Calculated properties

At the r2SCAN level, BaSi₅PN₉ (space group Cm) (gap: G0W0, wavelength: 589, thickness: 500) shows a computed Kane energy EP of the lowest direct interband transition of 0.02 eV.
According to PBE, NbO2 (space group P21/c) has a formation energy from the elements of -2.47 eV per atom. When NbO2 (I41/a) is measured, the formation enthalpy is -795 kJ/mol (298 K).
According to r²SCAN+rVV10, CsBiTiS₄ (space group P2₁) has a magnetic moment of 0.00 μB/atom.
At the r2SCAN level, RuAuCd2H2 (space group P4/mmm) shows a volume of 12.8 Å³ per atom.
At the r²SCAN+rVV10 level, zirconium(I) chloride (space group P-3m1) (remark: the magnetic order is undecided) shows a magnetic moment of 0.07 μB/atom.
At the LDA against the same mixture level, dehydroxylated pyrophyllite (Al2Si4O11) (space group P-1) (compare: mixture) shows an E(compound) − E(competing-phase mixture) in DFT-LDA of 52 meV atom⁻¹.
At the r2SCAN level, Ni₃PbGeS₂ (space group R-3m) shows a density ρ of 7.47 g/cc, an atomization energy per atom of 4.09 eV per atom and a DOS at the Fermi level of 0.50 per eV per atom.
At the r2SCAN level, Cs2TaNbTe6 (space group Fm-3m) shows a shear modulus μ of 22 GPa and a Young's modulus (Y) of 58 GPa.
At the r2SCAN level, Tl3CrS4 (space group I-43m) shows a volume of 26.6 Å³ per atom.
At the r2SCAN level, FrAtBr (space group P4mm) shows a formation energy from the elements of -1.28 eV per atom.
According to r²SCAN+U, ZnFeCrO₄ (space group Imma) has a volume of 10.5 Å³ per atom.
According to r²SCAN+rVV10, B₂P₃ (space group Cmc2₁) has a magnetic moment of 0.00 μB/atom.
At the r²SCANh level, YBS₃ (space group P2₁) shows a formation energy from the elements of -1.38 eV per atom.
At the HSE06 level, InThSe₃ (space group P-3m1) shows a computed band gap of 1.23 eV.
At the PBE level, Eu₂O₂Br (space group C2/m) shows a magnetic moment of 2.60 μB/atom.
According to the Hubbard-I limit (on PBEsol, with multiplets scaled to measurement), SmMgZn₂ (space group Fm-3m) has an unoccupied 4f state energy measured from the Fermi energy of 1.20 eV and a Ln valence from DFT+Hubbard-I of 3.
According to r2SCAN, Na3PaF8 (space group I4/mmm) has a computed minimum vertical gap between the valence and conduction bands of 4.97 eV.
At the PBEsol level, VMn₄P₄ (space group I4/m) shows a formation energy from the elements of -0.62 eV per atom.
At the PBEsol level, La₂Pt₂GeSi₅ (space group P4mm) shows a formation energy from the elements of -0.89 eV per atom.
At the r2SCAN level, BYF (space group C2/m) shows a density ρ of 5.04 g/cc and an atomization energy per atom of 6.01 eV per atom. Experiment gives BaY2F8 (C2/m) a density of 4.97 g/cm³ (monoclinic, single crystal).
At the r2SCAN level, dirubidium chromate (space group C2/m) shows a first-stage gravimetric O₂ release capacity of 4.9 %.
According to a test of r²SCAN's magnetic order (no splitting calculated), double perovskite La₂MgRuO₆ has an average altermagnetic splitting ⟨ΔE⟩ from HSE06 of 0.000 eV.
At the r²SCAN+rVV10 level, NaMnH3 (space group R-3m) shows a density ρ of 2.73 g/cc, an energy above the convex hull of competing phases of -25 meV atom⁻¹, an atomization energy per atom of 2.51 eV per atom and a DOS at the Fermi level of 0.11 per eV per atom.
According to a learned potential, on a structure that the potential relaxed and DFT didn't, CsCo₂ClF₅ (space group Cc) has a MLIP-relaxed volume (no DFT relaxation) of 16.95 Å³ per atom, a ΔEf with both energy and relaxation from an ML potential instead of DFT of -2.228 eV per atom and a machine-learned force field energy above the hull of competing phases (MLFF-optimised geometry, not optimised by DFT) of 58 meV atom⁻¹.